1. Cs2AgBiBr6 (space group Fm-3m): DFT-PBEsol (remark: without LO-TO splitting) highest optical phonon frequency at Γ 175 1/cm; vs experimental value: highest zone-centre phonon 175 cm⁻¹ (single crystal, Raman spectroscopy at 532 nm)
2. layered LiRhO2: DFT-PBE (remark: without LO-TO splitting) highest optical phonon frequency at Γ 492 1/cm
3. Hf2Pd (space group I4/mmm, tetragonal): revPBE (remark: without LO-TO splitting) highest optical phonon frequency at Γ 165 1/cm
4. beta-beryllium oxide: DFT-PBEsol (remark: without LO-TO splitting) highest optical phonon frequency at Γ 967 1/cm; vs experimental value: BeO (bromellite, P63mc): highest zone-centre phonon 1097 cm⁻¹ (Raman)
5. 2H-zinc sulphide, +1.6% biaxial strain in the (0001) plane: DFT-PBEsol (remark: without LO-TO splitting) highest optical phonon frequency at Γ 334 1/cm; vs experimental value: unstrained ZnS (F-43m): highest zone-centre phonon 277.5 cm⁻¹ (16 K, Raman scattering)
6. otavite (CdCO3) (space group R-3c), -0.75% uniaxial strain along [0001]: DFT-PBEsol (remark: without LO-TO splitting) highest optical phonon frequency at Γ 1390 1/cm; vs experimental value: unstrained CdCO3 (R-3c): highest zone-centre phonon 1393 cm⁻¹ (powder, Raman at ambient conditions)
7. α-germanium telluride: DFT-PBEsol (remark: without LO-TO splitting) highest optical phonon frequency at Γ 122 1/cm; vs experimental value: highest zone-centre phonon 123 cm⁻¹ (rhombohedral, A1 mode, Raman)
8. TaWNbRu (space group F-43m, cubic): MACE-MPA-0 (machine-learned potential) (remark: without LO-TO splitting) highest optical phonon frequency at Γ 229 1/cm
9. NiPd (space group I41/amd, tetragonal): EAM (force field) (remark: without LO-TO splitting) highest optical phonon frequency at Γ 243 1/cm
10. MgZnO2 (space group P3m1), +1.5% uniaxial strain along [0001]: DFT-PBEsol (remark: without LO-TO splitting) highest optical phonon frequency at Γ 531 1/cm
11. InAl2P2Sb (space group I-4m2): PET-OMAD-S (machine-learned potential) (remark: without LO-TO splitting) highest optical phonon frequency at Γ 388 1/cm
12. ordered MgS0.5Se0.5 (space group P-4m2, tetragonal): DFT-PBEsol (remark: without LO-TO splitting) highest optical phonon frequency at Γ 326 1/cm
13. ordered HgSe0.25Te0.75 (space group P-4m2, tetragonal): DFT-PBEsol (remark: without LO-TO splitting) highest optical phonon frequency at Γ 149 1/cm
14. Ruddlesden-Popper Ba2SnO4 (space group I4/mmm), +0.8% uniaxial strain along [001]: DFT-PBEsol (remark: without LO-TO splitting) highest optical phonon frequency at Γ 613 1/cm
15. hexagonal sodium antimonide: PET-OMAD-S (machine-learned potential) (remark: without LO-TO splitting) highest optical phonon frequency at Γ 196 1/cm
16. copper tantalum sulfide (space group I-42m, tetragonal): DFT-PBEsol (remark: without LO-TO splitting) highest optical phonon frequency at Γ 411 1/cm; vs experimental value: Cu3TaS4 (P-43m): highest zone-centre phonon 413 cm⁻¹ (nanostructure, Raman)